Task: estimate the r2SCAN meta-GGA result for substitutional cadmium on the aluminum site (next to 2 As and 2 Sb) in Al4PAsSb2 (Amm2) (1 in 24).
Answer: lattice constant a 4.160 Å, lattice constant b 8.253 Å, lattice constant c 11.88 Å, mean distance from the doped site to its 4 nearest neighbours 2.682 Å and change in volume per atom 0.591 %

Q: What does r2SCAN+D3(BJ) give for substitutional arsenic on the sulfur site (site 2 of 5) in W2MoS5Te (P3m1) (1 in 20)?
A: The lattice constant a is 3.242 Å, the lattice constant c is 18.77 Å, the mean distance from the doped site to its 3 nearest neighbours is 2.538 Å and the change in volume per atom is -0.439 %.

Q: What does r2SCAN meta-GGA give for GaAl2C (P63/mmc)?
A: The lattice constant a is 3.052 Å and the lattice constant c is 13.22 Å.

Q: What does r2SCAN meta-GGA give for Rb2Cd5As4 (Cmcm)?
A: The lattice constant a is 12.50 Å, the lattice constant b is 7.641 Å and the lattice constant c is 12.57 Å.
As measured, it has a = 12.432, b = 7.587, c = 12.507 Å (200 K, diffraction, on the paper's own axes).

Task: estimate the r2SCAN meta-GGA result for substitutional iron on the molybdenum site in Ta2Mo (C2/m) (1 in 12).
Answer: lattice constant a 9.799 Å, lattice constant b 4.529 Å, lattice constant c 5.568 Å, mean distance from the doped site to its 8 nearest neighbours 2.740 Å and change in volume per atom -0.885 %

Task: estimate the r2SCAN meta-GGA result for substitutional hafnium on the titanium site (site 2 of 3) in MgTi5Ni6 (C2/m) (1 in 10).
Answer: lattice constant a 7.408 Å, lattice constant b 12.79 Å, lattice constant c 4.251 Å, mean distance from the doped site to its 8 nearest neighbours 2.653 Å and change in volume per atom 1.728 %

Task: estimate the r2SCAN meta-GGA result for substitutional sulfur on the selenium site in MgCu2SnSe4 (I-4) (1 in 16).
Answer: lattice constant a 5.740 Å, lattice constant c 11.55 Å, mean distance from the doped site to its 4 nearest neighbours 2.379 Å and change in volume per atom -0.932 %

Task: estimate the HSE06 hybrid DFT result for substitutional gold on the germanium site in α-PbO2-type GeO2 (1 in 16).
Answer: lattice constant a 4.320 Å, lattice constant b 5.326 Å, lattice constant c 4.820 Å, mean distance from the doped site to its 6 nearest neighbours 2.027 Å and change in volume per atom 1.709 %

Task: estimate the r2SCAN meta-GGA result for SrCo2GeN (Cmcm).
Answer: lattice constant a 3.914 Å, lattice constant b 10.76 Å and lattice constant c 6.794 Å

Task: estimate the r2SCAN meta-GGA result for substitutional mercury on the aluminum site in Ga2AlAsSe3 (Cm) (1 in 6).
Answer: lattice constant a 13.21 Å, lattice constant b 3.875 Å, lattice constant c 6.866 Å, mean distance from the doped site to its 4 nearest neighbours 2.642 Å and change in volume per atom 0.844 %

Q: What does r2SCAN+D3(BJ) give for substitutional aluminum on the gallium site (site 2 of 2) in GaSH (P1) (1 in 8)?
A: The lattice constant a is 3.576 Å, the lattice constant b is 3.576 Å, the lattice constant c is 10.19 Å, the mean distance from the doped site to its 4 nearest neighbours is 2.336 Å and the change in volume per atom is 0.203 %.

Task: estimate the r2SCAN meta-GGA result for Ga substituting for Hg in Cd3HgS3Se (Cm) (1 in 4).
Answer: lattice constant a 15.41 Å, lattice constant b 4.255 Å, lattice constant c 7.219 Å, mean distance from the doped site to its 4 nearest neighbours 2.360 Å and change in volume per atom -0.761 %

Task: estimate the r2SCAN meta-GGA result for Cd substituting for Ag in BaPdAg (P-6m2) (1 in 12).
Answer: lattice constant a 4.684 Å, lattice constant c 4.400 Å, mean distance from the doped site to its 3 nearest neighbours 2.685 Å and change in volume per atom 0.553 %

Q: What does DFT (PBEsol) give for Ti substituting for Ge in Fe3Ge (Pm-3m) (1 in 8) (remark: doubtful)?
A: The lattice constant a is 3.590 Å, the mean distance from the doped site to its 12 nearest neighbours is 2.570 Å and the change in volume per atom is 0.485 %.

Q: What does r2SCAN meta-GGA give for substitutional sulfur on the selenium site (4-fold site) in Rh4InSe8 (I-4m2) (1 in 16)?
A: The lattice constant a is 7.460 Å, the lattice constant c is 10.57 Å, the mean distance from the doped site to its 4 nearest neighbours is 2.470 Å and the change in volume per atom is -1.289 %.

Q: What does r2SCAN meta-GGA give for LaRuAsO (P4/nmm)?
A: The lattice constant a is 4.124 Å, the lattice constant c is 8.570 Å, the density is 7.538 g/cm³, the mean distance to the nearest neighbour is 2.404 Å and the shortest distance between two atoms is 2.385 Å.
In experiments on it, a = 4.12, c = 8.491 Å (ZrCuSiAs type, tetragonal, 300 K, powder XRD).